Simulation summary

In2GaAlO6 (space group R3), P = 8 GPa by DFT (PBEsol) → cell volume per atom 10.5 A^3/atom
ordered Hf0.5Ti0.5C (space group Cm) by DFT (PBE) → cell volume per atom 11.4 A^3/atom
CrTiCO (space group Cm) by DFT (PBEsol) → cell volume per atom 9.3 A^3/atom
Sb2FeNiS2 (space group Pm) by DFT (PBE) (remark: doubtful) → cell volume per atom 17.6 A^3/atom
β-quartz SiO2 by DFT-LDA → cell volume per atom 13.4 A^3/atom [measured: volume = 13.23 Å³/atom (diffraction)]
SnPbGe2 (space group P-4m2) by DFT-LDA → cell volume per atom 28.3 A^3/atom
NaCl-type SrO, P = 5 GPa by r2SCAN meta-GGA → cell volume per atom 16.5 A^3/atom [measured: SrO (Fm-3m) at ambient pressure: volume = 17.19 Å³/atom (298 K, diffraction)]
AlB3N4 (space group Imm2) by SevenNet-0+D3(BJ) (machine-learned potential) → cell volume per atom 9.8 A^3/atom
RuAgO3 (space group Fd-3m) by PET-OMAD-S (machine-learned potential) → cell volume per atom 12.4 A^3/atom
B2 CsAu by DFT-LDA → cell volume per atom 32.0 A^3/atom [measured: volume = 38.71 Å³/atom (diffraction)]
BaTiO3 (space group I4/m), +1% isotropic strain within the (001) plane by r2SCAN meta-GGA → cell volume per atom 15.5 A^3/atom [measured: unstrained BaTiO3 (R3m): volume = 12.84 Å³/atom (diffraction)]
RuCo (space group Pm-3m) by DFT (PBEsol) → cell volume per atom 12.0 A^3/atom
LiCdC12 (space group P6/mmm) by DFT (PBE) (remark: doubtful) → cell volume per atom 13.9 A^3/atom
KScNb2O6 (space group P4/mmm), P = 10 GPa by DFT (PBE) → cell volume per atom 12.2 A^3/atom
ordered HgS0.75Se0.25 (space group P3m1) by SevenNet-l3i5 (machine-learned potential) → cell volume per atom 28.0 A^3/atom
TaNbO4 (space group P-421m) by PET-OMat-S (machine-learned potential) → cell volume per atom 12.1 A^3/atom
PbSnO3 (space group I4/m), -3% isotropic strain within the (001) plane by SevenNet-l3i5 (machine-learned potential) → cell volume per atom 17.2 A^3/atom [measured: unstrained PbSnO3 (Fd-3m): volume = 15.39 Å³/atom (diffraction)]
ordered Ge0.125Si0.875 (space group Cm), P = 1 GPa by Tersoff (force field) → cell volume per atom 20.1 A^3/atom
ordered HgS0.5Se0.5 (space group P3m1) by DFT (PBE) → cell volume per atom 28.9 A^3/atom
W2CrO9 (space group Cmmm) by DFT (PBEsol) → cell volume per atom 14.3 A^3/atom
HfSn3Se8 (space group I-42m) by r2SCAN meta-GGA → cell volume per atom 25.8 A^3/atom
NaLaHf2O6 (space group P4/mmm) by DFT (PBEsol) → cell volume per atom 13.4 A^3/atom
Pb3Ag3AsP2 (space group P-6) by DFT (PBEsol) → cell volume per atom 21.3 A^3/atom
HfCoNiSi2 (space group C2) by DFT (PBEsol) → cell volume per atom 13.1 A^3/atom
P4Te3 (space group R-3m) by rVV10 → cell volume per atom 24.2 A^3/atom
ScSbSeTe2 (space group P21/m), -3% isotropic strain within the (001) plane by PET-OMAD-S+D3(BJ) (machine-learned potential) → cell volume per atom 26.2 A^3/atom
ordered Sn0.3Si0.7 (space group R3m), +1.5% isotropic strain within the (0001) plane by MACE-MPA-0 (machine-learned potential) → cell volume per atom 25.1 A^3/atom
Pb2SnTiO6 (space group R3m) by DFT (PBEsol) → cell volume per atom 13.0 A^3/atom
NiAgAl2 (space group R3m), -1.5% biaxial strain in the (0001) plane by DFT (PBEsol) → cell volume per atom 14.2 A^3/atom
MgVAsO6 (space group Cm), +1.5% axial strain in the [001] direction by DFT (PBEsol) → cell volume per atom 12.5 A^3/atom
Zr3Si3N8 (space group P-6), +1.6% biaxial strain in the (0001) plane by PET-MAD-S 1.6 (machine-learned potential) → cell volume per atom 13.9 A^3/atom
FeSe (space group Fm-3m), P = 3 GPa by r2SCAN meta-GGA (remark: doubtful) → cell volume per atom 17.4 A^3/atom [measured: FeSe (P4/nmm) at ambient pressure: volume = 19.66 Å³/atom (295 K, diffraction)]